Formula  Symmetry  Case  measured  Functional  Cell volume per atom [A^3/atom]
Rh₂Pt₅B  P6̄m2, hexagonal  -  -  r²SCAN  13.9
EuH₂P₂O₅  Amm2, orthorhombic  -  -  r2SCAN+rVV10  13.3
CsSbF₆  R3̄, rhombohedral  -  volume = 18.62 Å³/atom (diffraction)  r2SCAN+rVV10  17.1
ScMnPd₂  Fm3̄m, cubic  -  -  r²SCAN  16.4
MnFeAl2  I4/mmm  -  -  r²SCAN  13.4
NaBC₅  Pm, monoclinic  non-spin-polarized  -  r²SCAN  10.9
Na2CrF6  P42/mnm  -  -  r²SCAN  13.1
Tl₂Fe₂Mo₂O₁₃  P312, trigonal  -  -  r²SCAN  14.9
Cs₂CoO₃  P2₁/m, monoclinic  -  -  r2SCAN+U  24.0
TaCoB₄  Cmmm, orthorhombic  -  -  PBE  8.3
Na₂WO₄  I4̄2d, tetragonal  -  Na2WO4 (Fd-3m): volume = 13.59 Å³/atom (298 K, diffraction)  HSE06  17.2
Y₃Sc₉Ge₄  P4mm, tetragonal  -  -  r²SCAN  23.2
KBiSCl₂  P2₁/m, monoclinic  -  -  r²SCAN  30.4
Cs₂GdAlTe₄  I4̄2m, tetragonal  -  -  r2SCAN+rVV10  39.1
Li7CuFe2O10  C2  -  -  r²SCAN  8.2
NiAs-type ScTe  -  -  -  PBE  25.7